Simulation summary

formula; space group; system; theory; remark; result; measured
Sn2GePb; I-42d; -; DFT-HSE06; -; DOS within ~0.2 eV of E_F 0.037 states/eV per atom; -
LiAuCl2; R-3m; -; mBEEF; -; formation energy per atom -1.18 eV per atom; -
Sr2BiSbO6; R-3; at 4 GPa; PBEsol+D3; -; calculated E_g 2.32 eV; -
TaRuCo2; P4/mmm; -1.2% uniaxial strain along [100]; BEEF-vdW; -; "DOS within ~0.2 eV of E_F 1.058 states/eV per atom; mean Fermi velocity ⟨v_F⟩ 3.124 10⁵ m/s; energy relative to the unstrained structure 1.132 meV atom⁻¹; uniaxial normal stress (compression negative) -2.309 GPa"; -
C6H16B2Cl4N2; P-1; biaxially strained by +3% in the (001) plane; r2SCAN+D3(BJ)-ATM; -; electron effective mass 1.12 mₑ; -
Nb2Mg3O8; C2/m; -; DFT-r2SCAN; -; volume per atom 11.7 Å³ per atom; -
Cd2Hg3S5; R3m; +2.4% uniaxial strain along [1-100]; DFT-PBEsol; -; volume per atom 25.4 Å³ per atom; -
3R-MoS2; -; +3% [1-100]/[0001] shear strain; non-SCC DFTB+LJ (tight binding); doubtful; electron effective mass 0.85 mₑ; MoS2 (P63/mmc): electron mass = 0.85 m_e (approximate, electron-doped surface layer, density of order 1e13 cm-2, ARPES)
CuIr3Zr2Si4; P-4m2; -; LAK; -; DOS within ~0.2 eV of E_F 0.390 states/eV per atom; -
NiCO5; P1; up-up-down-down antiferromagnetic order; r2SCAN+rVV10; -; net magnetic moment μ 0.00 μ_B/atom; -
Al5Te6; C2/m; -; DFT-HSE06; -; lowest optical phonon frequency at Γ (imaginary shown as negative) 66.84 1/cm; -
Al2MgP2; P63/mmc; in the unit cell of MgIn2P2; DFT-HSE06; -; calculated minimum direct energy gap 1.741 eV; -
Zr2Hf2C3O; R-3m; under an applied pressure of 5 GPa; DFT-PBEsol; -; DOS within ~0.2 eV of E_F 0.292 states/eV per atom; -
tetradymite-type Sb2SeTe2; -; +5.4% [1-100]/[0001] shear strain; HSE06+D3; -; calculated E_g 0.26 eV; unstrained Sb2SeTe2 (R-3m): band gap = 0.34 eV (296 K, optical transmission)
Zn9Te2SeC9; P-62m; -; DFT-PBEsol; -; volume per atom 13.4 Å³ per atom; -
Zn3Ni6V2Ta; Cmmm; -; DFT-HSE06; -; B_0 184 GPa; -
Au2Cu2SnBi; Cmcm; -; PET-OMat-S (machine-learned potential); -; "G_Hill 23.09 GPa; Hill Young's modulus E_H 63.74 GPa; maximum zone-centre phonon frequency ω_max of the modelled cell 194.3 1/cm; energy per atom referenced to the I4mm atomic arrangement -2.498 meV atom⁻¹; Poisson's ratio (Voigt–Reuss–Hill average) 0.380; polycrystalline longitudinal elastic wave velocity v_l 3.164 km s⁻¹"; -
ZnSnSi2O6; R3; -; MS2; -; directionally averaged hole effective mass (harmonic mean) 0.963 mₑ; -
B19 TiPd; Pmma; +1% uniaxial strain along [001]; rev-vdW-DF2; -; "DOS within ~0.2 eV of E_F 1.129 states/eV per atom; mean Fermi velocity ⟨v_F⟩ 3.019 10⁵ m/s"; -
CrLiTe2; P-3m1; -; PET-OMat-S (machine-learned potential); -; formation energy per atom -0.55 eV per atom; -
W3MoSe4Te4; Pm; +1.5% biaxial strain in the (001) plane; r2SCAN+rVV10; -; calculated E_g 0.00 eV; -
ordered Mg0.5Cd0.5SiAs2; I-4; -; MACE-MPA-0 (machine-learned potential); -; B_0 67 GPa; -
Ga2Nb5TiC2; Amm2; -; MACE-MPA-0 (machine-learned potential); -; "G_Hill 78.94 GPa; Hill Young's modulus E_H 207.6 GPa; Poisson's ratio (Voigt–Reuss–Hill average) 0.315; polycrystalline longitudinal elastic wave velocity v_l 6.165 km s⁻¹; transverse elastic wave velocity in the polycrystal 3.206 km s⁻¹; θ_D from elastic constants 436.9 K"; -
ScFeSb; P63mc; spins ferromagnetic; DFT-r2SCAN; doubtful: it includes the strain energy of another functional's geometry; formation energy per atom -0.45 eV per atom; -
IrFe5; Amm2; -; DFT-HSE06; -; "DOS within ~0.2 eV of E_F 0.458 states/eV per atom; DOS spin polarization near E_F -38.11 %"; -
Hg2Ge2SeO; P21/m; -; DFT-PBEsol; -; "ρ_calc 7.642 g cm⁻³; average nearest-neighbor distance 2.413 Å; a-axis length 6.462 Å; unit cell dimension b 5.348 Å; c-axis lattice parameter 8.065 Å; conventional-cell β 90.04 degrees"; -
AlNaS2; P-3m1; -; DFT-r2SCAN; -; volume per atom 18.0 Å³ per atom; -
PbP; R-3m; -; r2SCAN+rVV10; -; volume per atom 28.8 Å³ per atom; -
YCa2S3; P-3m1; -; HISS; -; "elastic stiffness c33 129.2 GPa; elastic stiffness c44 61.62 GPa; Poisson's ratio (Voigt–Reuss–Hill average) 0.220; polycrystalline longitudinal elastic wave velocity v_l 6.549 km s⁻¹; transverse elastic wave velocity in the polycrystal 3.926 km s⁻¹; θ_D from elastic constants 460.9 K"; -
TaZrSr2O6; Fm-3m; -0.5% [110] uniaxial strain; HSE12s; -; DOS within ~0.2 eV of E_F 0.182 states/eV per atom; -
Cs2SO3; P-3m1; -; DFT-PBEsol; -; static dielectric constant ε_0 8.4; -
GaKBr6; P1; in the unit cell of RbGaBr6; DFT-r2SCAN; -; calculated minimum direct energy gap 2.526 eV; -